Computed values

[r²SCAN+D3(BJ)-ATM] tetragonal AgMgSrSi2 [I-4m2, No. 119]: volume per atom = 20.7 Å3/atom
[DFT-HSE06] tetragonal ZnLaSi [I-4m2, No. 119] (remark: doubtful: it includes the strain energy of another functional's geometry): ΔEf = -0.69 eV/atom
[DFT-PBEsol] tetragonal NiWTi2 [P4/mmm, No. 123]: frequency of the lowest Γ-point optical mode (negative values denote imaginary frequencies) = 149.3 1/cm
[PET-OMat-S (machine-learned potential)] monoclinic SnCu [P2_1/m, No. 11]: ΔEf = 0.02 eV/atom
[WC] tetragonal Co6Ti4ZrLu [I4/mmm, No. 139]: net magnetization = 0.31 μB per atom
[WC] rutile-type zirconia, (001) plane strained biaxially by +2%: calculated minimum direct energy gap = 3.509 eV; vs observed: unstrained ZrO2 (monoclinic, P21/c): smallest direct gap 5.3 eV (electron energy loss spectroscopy)
[DFT-PBEsol] tetragonal AlRu4Nb3 [I4/mmm, No. 139]: frequency of the lowest Γ-point optical mode (negative values denote imaginary frequencies) = 140.5 1/cm
[PET-OMat-S (machine-learned potential)] tetragonal InZnTiNb [P4mm, No. 99]: frequency of the lowest Γ-point optical mode (negative values denote imaginary frequencies) = 96.56 1/cm
[SCAN+rVV10] monoclinic AlIn3N2SbP [Cm, No. 8] (remark: doubtful: it includes the strain energy of another functional's geometry): ΔEf = -0.09 eV/atom
[DFT-PBEsol] rhombohedral InBPSb [R3m, No. 160], -0.5% [0001] uniaxial strain: strain energy Es = 0.333 meV/atom, σ_uniaxial (tensile > 0) = -0.857 GPa
[rVV10] rhombohedral ordered In2S0.5Se1.5Te [R3m, No. 160], fixed Sb4SSe3Te2 cell: frequency of the lowest Γ-point optical mode (negative values denote imaginary frequencies) = -73.96 1/cm
[DFT-PBEsol] triclinic Al2Te2S [P1, No. 1] (remark: doubtful): mean clamped-ion dielectric constant = 8.113, long-wavelength index of refraction (isotropic average) = 2.848